trigonal ordered Sc0.5In0.5N (P3m1, No. 156) was studied in r²SCAN, where its volume per atom equals 14.9 Å³/atom.
kesterite copper zinc silicon sulfide was studied in PET-MAD-S 1.6 (machine-learned potential), where its volume per atom equals 17.9 Å³/atom. Experimentally, Cu2ZnSiS4 (Pmn21) has a volume of 18.26 Å³/atom (296 K, diffraction).
brannerite-type zinc metavanadate (ε_biax = +3% in the (010) plane) was studied in r²SCAN, where its volume per atom equals 11.4 Å³/atom. Measurements on unstrained ZnV2O6 (C2) find a volume of 11.07 Å³/atom (diffraction).
orthorhombic AgAuSc2 (Pmma, No. 51) was studied in PBEsol, where its volume per atom equals 19.6 Å³/atom.
rhombohedral ordered HgS0.25Se0.5Te0.25 (R3m, No. 160) (ε_biax = -1.5% in the (10-10) plane) was studied in N12, where its volume per atom equals 29.6 Å³/atom.
PdPt3Se8 (R-3) (+2.4% biaxial strain in the (0001) plane) was studied in GFN1-xTB (tight binding), where its volume per atom equals 20.1 Å³/atom.
rhombohedral ordered ZnS0.75Te0.25 (R3m, No. 160) (under an applied pressure of 4 GPa) was studied in PBEsol, where its volume per atom equals 20.2 Å³/atom.
monoclinic C3N6Y2 (C2/m, No. 12) (+1% uniaxial strain parallel to [010]) was studied in r²SCAN, where its volume per atom equals 12.8 Å³/atom.